Computed values

monoclinic Cu3Ta7O19 (No. 11)
functional: r²SCAN+U
calculated smallest direct gap: 2.03 eV

KBaPb2Hf2TiTaS12 (P-1)
functional: HSE06
calculated smallest direct gap: 1.44 eV

rhombohedral ScNb3O6 (No. 148)
functional: HSE06
calculated smallest direct gap: 1.09 eV
calculated band gap with SOC: 1.08 eV
density ρ: 5.14 g cm⁻³
energy relative to competing phases: 69 meV per atom

monoclinic GaPON2 (No. 12)
functional: HSE06
calculated smallest direct gap: 3.59 eV
calculated band gap with SOC: 3.41 eV
density ρ: 5.14 g cm⁻³
energy relative to competing phases: 172 meV per atom

hexagonal BaSnO3 (No. 194)
functional: HSE06
calculated smallest direct gap: 3.59 eV
density ρ: 6.91 g cm⁻³
energy relative to competing phases: 27 meV per atom
experiment: BaSnO3 (Pm-3m): density 7.24 g/cm³; BaSnO3 (cubic perovskite, Pm-3m): smallest direct gap 3.57 eV (single crystal, 300 K, STEM-EELS)

tetragonal RbB2PO6 (No. 142)
functional: HSE06
calculated smallest direct gap: 7.57 eV
calculated band gap with SOC: 7.57 eV

cubic Li6ScGaN4 (No. 199)
functional: HSE06
calculated smallest direct gap: 3.71 eV

monoclinic NbSI2 (No. 5)
functional: HSE06
calculated smallest direct gap: 1.36 eV